Computed values

1. Pnma SrH₂(001)/R3̄m LaCuO₂(011̄2) interface: r2SCAN+rVV10 work of separation 1.18 J/m², shortest distance across 2.44 Å, interface dipole -0.422 eV
2. Zn2Cr7Se3S6 in P-31m, (11-24) surface: r²SCAN surface energy 0.7 J/m²
3. tetragonal Zn₂SnO₄ in P4₁22, partner: Pt(111): a learned potential, on a structure that it relaxed and DFT didn't work of adhesion to Pt(111) by a learned potential, on a structure that it relaxed and DFT didn't 1.11 J/m², wetting ratio with Pt(111) by a learned potential, on a structure that it relaxed and DFT didn't 0.25, energy of the interface with Pt(111) by a learned potential, on a structure that it relaxed and DFT didn't 2.45 J/m²
4. Fm-3m LiF(100) on Pnma Sr2Sn(001): r2SCAN+rVV10 work of separation 0.324 J/m², shortest distance across 2.70 Å, interface dipole -1.37 eV
5. Aem2 Ta₃S₂(010)/F4̄3m ZnS(110) interface: r2SCAN+rVV10 shortest distance across 3.28 Å, interface dipole -0.0549 eV
6. tetragonal Zr₂TaNb₂Al₁₅ in I4/mmm: r2SCAN+rVV10 work of adhesion to Al(001) by r2SCAN+rVV10 3.71 J/m²
7. trigonal Sc₂BO in P3̄m1: r²SCAN formation energy -1.9 eV per atom
8. tetragonal Hf₆NiAlSb in I4cm: r²SCAN energy given off on taking up solid Mg 0.00 eV per Mg atom, mass that the first step takes up as Mg 0.0 %
9. P6₃/mmc InSe(0001)/Pnma YCuS₂(001) interface: r2SCAN+rVV10 work of separation 0.286 J/m², shortest distance across 2.45 Å, interface dipole -0.353 eV
10. monolayer SnSe on NbC(100): r2SCAN+rVV10 (remark: the sheet didn't stay whole) unrelaxed work of separation 0.760 J/m², spacing 2.95 Å, work function of the contact 3.67 eV, change of vacuum level on adding the sheet 0.106 eV
11. cubic CdO in Fm3̄m: r2SCAN+rVV10 volume 13 Å³ per atom; vs measured: volume = 12.95 Å³/atom (diffraction)
12. MoSeS on PtSeTe: r2SCAN+rVV10 with HSE06 band edges (remark: this method failed a lab check: barrier for holes) hole barrier from the lower sheet into the upper 1.31 eV